tetragonal ordered ZnSn0.4Si0.6N2 (101) (space group I-4); r2SCAN+rVV10 (remark: may be polar); surface energy 2.59 J/m2
tetragonal Na1 Pd4 (space group I4/m); DFT-r2SCAN; volume 15.5 Å³/atom
hexagonal K1 Nb1 O2 (space group P-6m2); an optimally tuned hybrid (PBE-based); tuned share of exact exchange at short range 9.5 %; spread of the Wannier function that it's tuned on 5.36 Å²
orthorhombic Al1 Ba3 H2 N1 O3 (space group Pnma); DFT-HSE06; computed least direct gap 4.57 eV
tetragonal Ge3 W5 (001) (space group I4/mcm); DFT-r2SCAN; surface energy 1.66 J/m2
Nd2Ni12As7 (space group P-6); DFT-r2SCAN; formation energy -0.55 eV/atom
tetragonal B18 Ca4 Si3 (space group I-4m2); DFT-r2SCAN; density 2.49 g/cm³; energy above competing phases 46 meV/atom; cohesive energy 5.76 eV/atom; states at Fermi level 0.11 per eV per atom
monoclinic Cr1 La4 O12 Ru2 Ti1 (space group P21/c); DFT-r2SCAN; volume 12.3 Å³/atom
monoclinic zinc uranate (ZnUO4) (space group P2/c); DFT-r2SCAN; formation energy -2.67 eV/atom
β-gallium oxide (space group C2/m), NM calculation; DFT-r2SCAN; volume 10.5 Å³/atom; vs experimental value: Ga2O3 (C2/m): volume = 10.44 Å³/atom (273 K, diffraction)
monoclinic C2 O7 S1 (space group P21); DFT-r2SCAN; electronic permittivity by r2SCAN 2.14
orthorhombic Ni3 Si5 Tm2 (space group Ibam); DFT-r2SCAN (remark: 4f levels left out); computed band gap 0.00 eV
InTeS (space group P21/c); r2SCAN+rVV10; bulk modulus 37 GPa
tetragonal K2 Se14 Zn13 (space group P-4m2); r2SCAN+rVV10; bulk modulus 58 GPa
cubic Ag3 Na1 O12 Ti4 (space group Im-3); DFT-r2SCAN; computed band gap 0.00 eV
rhombohedral Co1 Pt3 (0001) (space group R-3m); RPBE (remark: on the second side of (0001), next to Pt); barrier to splitting gaseous O2 in RPBE 0.78 eV; transition-state energy for splitting O2 in RPBE 0.78 eV; energy of O2's fragments side by side in RPBE 0.28 eV
trigonal Li2 N2 Th1 (space group P-3m1); r2SCAN+D4; net magnetic moment 0.00 μB/atom
hexagonal Ag1 In2 O4 Rb1 (space group P63/mmc); DFT-r2SCAN; formation energy -1.49 eV/atom
orthorhombic Ca5 Ge2 Te2 (space group Cmce); DFT-r2SCAN; volume 28.1 Å³/atom
tetragonal Al2 Ba1 La5 N2 (space group P4/mmm); DFT-r2SCAN; density 5.49 g/cm³; energy above competing phases 72 meV/atom; cohesive energy 4.62 eV/atom; states at Fermi level 0.48 per eV per atom
CsPt2CuSi (space group I-4m2); DFT-r2SCAN; density 8.21 g/cm³; energy above competing phases 347 meV/atom; cohesive energy 4.24 eV/atom; states at Fermi level 0.21 per eV per atom
rhombohedral O8 W3 Zn3 (space group R-3m); DFT-HSE06; computed band gap 2.01 eV
triclinic As1 Nb7 Ni1 O32 V7 (space group P1); r2SCAN+U; volume 10.7 Å³/atom
CaSi4O9 (space group P-1); DFT-r2SCAN; volume 13.5 Å³/atom